Calculated properties

With DFT-HSE06, we obtain for Heusler InAu2Zr a min. optical phonon freq. at Γ (imag. as negative) of 83.34 1/cm.
With PET-MAD-S 1.6 (machine-learned potential), we obtain for ordered Ge2.5Sn0.5N4 (space group No. 166) a bulk modulus B of 218 GPa.
Calculations on 15R-SiC (space group No. 160) (P = 5 GPa) with DFT-HSE06 yield a calculated VBM–CBM gap of 2.9 eV. Experimentally, SiC (15R, R3m) at ambient pressure has a band gap of 3.05 eV (indirect, exciton gap).
Calculations on Ni3W (space group No. 194) with DFT-r2SCAN yield an enthalpy of formation of 0.0 eV/atom.
Calculations on ordered Sc0.25Al0.75N (space group No. 38) with DFT (LDA) yield a largest normal-mode wavenumber at the simulation cell's Brillouin-zone center of 814.1 1/cm.
Calculations on Y2Ga2BN5 (space group No. 44) with TASK yield a calculated VBM–CBM gap of 1.9 eV.
Calculations on Al5In2P7 (space group No. 160) with DFT-r2SCAN yield a min. optical phonon freq. at Γ (imag. as negative) of 39.80 1/cm, an orientation-averaged phonon thermal conductivity at 300 K of 33.13 W/(m K), a lattice thermal conductivity perpendicular to the c axis at 300 K of 42.62 W/(m K), a lattice contribution to the c-axis thermal conductivity at 300 K of 14.15 W/(m K) and a direction-averaged lattice contribution to the thermal conductivity at 300 K with every element isotopically pure of 33.20 W/(m K).
With optB88-vdW, we obtain for ScSrNaF6 (space group No. 149) (remark: without LO-TO splitting) a highest Γ-point phonon frequency of 494 1/cm.
With rSCAN, we obtain for Cu3PSe4 (space group No. 215) a V/N of 21 Å³/atom. As measured, Cu3PSe4 (Pmn21) has a volume of 20.39 Å³/atom (diffraction).
With DFT-PBEsol, we obtain for Mg4ZnS5 (space group R3m) a min. optical phonon freq. at Γ (imag. as negative) of 43.40 1/cm, a mean high-frequency relative permittivity of 4.507, a long-wavelength refractive index n_∞ averaged over polarisation directions of 2.123 and a linear birefringence (e-ray index minus o-ray index) of -0.029.
Calculations on MoC (space group No. 63) (P = 4 GPa) with DFT (LDA) yield a V/N of 10 Å³/atom.
Calculations on Ga2AgAsTe2 (space group No. 119) (keeping the AgIn2AsTe2 lattice) with sX-LDA yield a calculated VBM–CBM gap of 0.0 eV.
Calculations on CaYPdAg (space group F-43m) with DFT-PBEsol yield a V/N of 22 Å³/atom.
With CHGNet 0.3.0 (machine-learned potential), we obtain for La6Sb3Se2S (space group No. 12) (under uniaxial strain of +3% in the [010] direction, other dimensions fixed) a min. optical phonon freq. at Γ (imag. as negative) of -48.66 1/cm.
With SCAN+rVV10, we obtain for Nb3VO10 (space group Pm) an enthalpy of formation of -2.8 eV/atom.
Calculations on ZnTe (space group No. 164) with HSE06+D3(BJ) yield a calculated VBM–CBM gap of 1.7 eV. Experimentally, ZnTe (phase not stated) has a band gap of 2.25 eV (direct, mainly room-temperature values).
Calculations on Hg4Cd2STe5 (space group No. 156) (under uniaxial strain of +1.5% in the [1-100] direction, other dimensions fixed) with PBE0 (remark: doubtful) yield a calculated lowest direct bandgap of 0.487 eV.
Calculations on Al8CoFeCr2 (space group No. 139) with DFT-PBEsol (remark: not the ground state) yield a V/N of 13 Å³/atom.
With rVV10, we obtain for Bi2BaO4 (space group No. 12) (P = 3 GPa) a min. optical phonon freq. at Γ (imag. as negative) of 44.03 1/cm.
With DFT (LDA), we obtain for Sn2MgS3 (space group No. 139) (remark: without LO-TO splitting) a highest Γ-point phonon frequency of 318 1/cm.
With DFT-PBEsol, we obtain for InYSTe (space group No. 160) an enthalpy of formation of -1.2 eV/atom.
Calculations on PtLiZn (space group I4mm) with DFT-r2SCAN yield an enthalpy of formation of -0.5 eV/atom.
With DFT-PBEsol, we obtain for Sn4O (space group No. 221) an enthalpy of formation of -0.3 eV/atom.
With DFT-HSE06, we obtain for SnCu2Ni2 (space group No. 107) a D(E) averaged from about 0.2 eV below to about 0.2 eV above E_F of 0.360 states/eV per atom, a C11 of 124.8 GPa, a C12 of 141.5 GPa, a C13 of 129.8 GPa, a C33 of 169.9 GPa and a C44 of 55.98 GPa.
Calculations on Pt3Al (space group Pm-3m) (+1.6% biaxial strain in the (110) plane, other dimensions held) with CHGNet 0.3.0 (machine-learned potential) (remark: without LO-TO splitting) yield a highest Γ-point phonon frequency of 217 1/cm.
With MACE-MPA-0 (machine-learned potential), we obtain for Al5Ta3 (space group No. 42) a V/N of 17 Å³/atom.
Calculations on Zn3Mg3Se5Te (space group No. 156) with DFT-r2SCAN yield a V/N of 26 Å³/atom.
Calculations on ordered GaP0.75As0.25 (space group No. 156) with SevenNet-l3i5+D3(BJ) (machine-learned potential) yield a min. optical phonon freq. at Γ (imag. as negative) of 52.88 1/cm.
With DFT-HSE06, we obtain for CuPtZr6 (space group No. 200) a D(E) averaged from about 0.2 eV below to about 0.2 eV above E_F of 0.691 states/eV per atom.
Calculations on Cd3Ca2SrO6 (space group No. 12) with M05 yield a calculated VBM–CBM gap of 3.8 eV.
Calculations on Cu3Ni2Hf (space group No. 65) with DFT-r2SCAN yield a V/N of 13 Å³/atom.
With PBEsol+DMFT, we obtain for Rh3As2 (space group No. 115) a largest long-lived d-shell local moment in the paramagnetic state of 0.053 μ_B, a max. instantaneous d moment of 1.179 μ_B and a ratio of the quasiparticle effective mass to the band mass of 1.106.